MACE-MPA-0+D3(BJ) (machine-learned potential) gives ordered Sc0.6In0.4N (R-3m) ((0001) plane strained biaxially by +1.5%, remaining dimensions unchanged) (remark: without LO-TO splitting) a highest Γ-point phonon frequency of 546 cm⁻¹. DFT-PBE gives MnAs2O6 (P-31m) a net spin moment of 0.56 μ_B/atom. DFT-PBEsol gives a freestanding sheet of WTe2 (+1.6% in-plane uniaxial strain perpendicular to the shortest lattice vector, other dimensions fixed) an ionization potential of 4.79 eV. DFT-r2SCAN predicts that ordered W0.5Mo0.5O3 (P4/mmm) has a cell length a of 3.793 angstrom, a c-axis lattice parameter of 7.587 angstrom, a density of 5.717 g/cm^3 and a mean nearest-neighbor separation of 1.896 angstrom. DFT-PBEsol predicts that FeSi2 (Fmmm) (on the lattice of FeGe2) has a net spin moment of 0.00 μ_B/atom. DFT-PBEsol predicts that ordered ZnS0.5Se0.5 (P3m1) (ε_biax = +2% in the (0001) plane) has a direction-averaged hole mass mh (harmonic mean) of 0.331 m_e, an E(ε) − E(0) of 6.052 meV per atom and a mean biaxial stress (tension positive) of 2.725 GPa. DFT-PBEsol gives ordered Ge0.5Sn0.5O2 (Cmmm) ([010] axis strained uniaxially by +1.5%) a distance from tin to the furthest atom in its first coordination sphere of 2.114 angstrom and a strain averaged over the two transverse directions of -0.121 %. DFT-PBEsol gives Sn2Si4CGe5 (Cm) (4 GPa) a calculated band gap of 0.00 eV. r²SCANh predicts that MgScS2I (I-4m2) has a calculated band gap of 3.08 eV. PBE0@PBE gives ordered Cd0.5Zn0.5Se (R3m) a calculated min. direct gap of 2.318 eV. In experiments on Cd0.5Zn0.5Se (alloy, F-43m), the band gap is 2.1 eV (experimental value quoted from Adachi's 2009 compilation). PET-OMAD-S (machine-learned potential) gives Zr3WGe3Si5 (P2) a lowest zone-centre optic mode frequency (negative when imaginary) of 82.87 cm⁻¹. DFT-PBE predicts that GeScGaSe4 (I-4m2) has a total density of states (TDOS) at EF of 0.300 states/eV per atom. DFT-PBE predicts that ordered Hf0.5Zr1.5CN (Cm) has a DOS near EF (about ±0.2 eV) of 0.257 states/eV per atom. PET-OMAD-S+D3(BJ) (machine-learned potential) gives Ga3Al2P3As2 (R3m) a volume of 20.6 Å³ per atom. GFN1-xTB (tight binding) predicts that Ge7C (Cm) has a volume of 21.2 Å³ per atom. PBE0@PBE predicts that InBN2 (P3m1) has a calculated band gap of 2.54 eV.